We ran DFT (PBE) on ordered Hf0.5Ti0.5O2 in P21 ((001) plane strained biaxially by -1.5%) and found that its calculated band gap is 2.6 eV. Experiment gives Hf0.5Ti0.5O2 (orthorhombic, Pbcn) an optical gap of 3.42 eV (film, annealed, indirect allowed transition, XPS Hf:Ti 0.38:0.62, optical absorption).
When Rb2BaZnF6 in P4/mmm is calculated with rSCAN, the calculated band gap is 4.7 eV.
When cubic Mo4GaSe8 is calculated with DFT (PBEsol), the calculated band gap is 0.0 eV.
We ran DFT (PBE) on KLaTe2 in R-3m (uniaxially strained by +2% along [1-100]) and found that its calculated band gap is 1.7 eV.
When alpha-SnS in Pnma (+1% uniaxial strain along [001], other dimensions held) is calculated with HSE06 hybrid DFT, the calculated band gap is 1.3 eV. In experiments on unstrained SnS (orthorhombic, Pnma), the band gap is 1.1 eV (approximate).
We ran rSCAN on TlCuO in Cmcm (using the CsCuO cell parameters) and found that its calculated band gap is 0.8 eV.
When RbNaH2O2 in Pm ((001) plane strained biaxially by +2%) is calculated with PBE0, the calculated band gap is 4.8 eV.
We ran DFT (PBEsol) on a nanosheet of YCI (in-plane strain: +1.2%, biaxial) and found that its calculated band gap is 0.0 eV.
When Mg3PAs in Pmm2 (+3% biaxial strain in the (010) plane) is calculated with DFT (PBE), the calculated band gap is 1.2 eV.
We ran DFT (PBE) on TiZrS4 in P-3m1 (remark: doubtful: the gap is so narrow that the bands may be crossed or inverted) and found that its calculated band gap is 0.0 eV.
We ran PBE+D3(BJ)+SOC on InAlAsP in Pmm2 and found that its calculated band gap is 1.1 eV.
When TiNbCo4 in Pmma is calculated with DFT-LDA, the calculated band gap is 0.0 eV.
We ran HSE06@PBE on GaAl2BN4 in Cm and found that its calculated band gap is 4.2 eV.
When fcc nickel ((111) plane strained biaxially by +2.4%) is calculated with DFT (PBEsol), the calculated band gap is 0.0 eV. Measurements on unstrained Ni (Fm-3m) find a band gap of 0 eV (a metal, no gap).
When Ta5Pt3Si8 in Pm is calculated with DFT (PBEsol), the calculated band gap is 0.0 eV.
When Hg6SeTe5 in Cmmm is calculated with DFT-LDA, the calculated band gap is 0.0 eV.
When Sr2HfSnO6 in P4/mmm (at 6 GPa) is calculated with PBE0@PBE, the calculated band gap is 6.6 eV.
When SnCd3Se2Te2 in C2/m (+2% biaxial (001) strain at constant perpendicular cell length) is calculated with DFT (PBEsol), the calculated band gap is 0.0 eV.
We ran HSE06 hybrid DFT on ScIn2Ga3N6 in P31m and found that its calculated band gap is 2.6 eV.
When alpha-berlinite (aluminum orthophosphate) is calculated with HSE06@PBE, the calculated band gap is 7.5 eV. In the lab, AlPO4 (phase not stated) shows an optical gap of 8.1 eV.
We ran DFT (PBE) on Ga2NP in R3m (-2.4% strain along [0001], no Poisson relaxation) and found that its calculated band gap is 0.0 eV.
We ran DFT (PBE) on In2GaAlAs4 in R3m (remark: doubtful: so small a gap may close between the k-points) and found that its calculated band gap is 0.1 eV.
We ran GFN1-xTB (tight binding) on TaMo3S8 in Imm2 (uniaxially strained by +1% along [010]) and found that its calculated band gap is 0.0 eV.
When NaAgSe in P4/nmm is calculated with HSE06 hybrid DFT, the calculated band gap is 1.0 eV.
We ran HSEsol on σ-nickel diphosphate ((001) plane strained biaxially by +2%) (remark: not the ground state) and found that its calculated band gap is 4.8 eV.
When KLaHf2O6 in P4/mmm is calculated with DFT (PBEsol), the calculated band gap is 3.4 eV.
When ScZnInC2 in P-4m2 is calculated with WC, the calculated band gap is 0.2 eV.
When In2Ga2P3Sb in Amm2 (uniaxially strained by -2.4% along [100]) is calculated with HSE06 hybrid DFT (remark: doubtful: the step to a band edge, which was taken from another method's bands, may not hold here), the calculated band gap is 0.0 eV.
When ordered Sn0.5Ge0.5 in Imm2 ((001) plane strained biaxially by +1%) is calculated with revTPSS, the calculated band gap is 0.0 eV.
When Te3O4 in Pmmm is calculated with r²SCAN+D3(BJ)-ATM, the calculated band gap is 0.0 eV.
When W2SSe3 in P-6m2 (P-6m2 order with 15% unlike pairs) is calculated with DFT-LDA, the calculated band gap is 0.6 eV.
We ran DFT-LDA on ordered Sn0.375Si0.625 in Cmm2 (uniaxially strained by -2% along [100]) and found that its calculated band gap is 0.0 eV.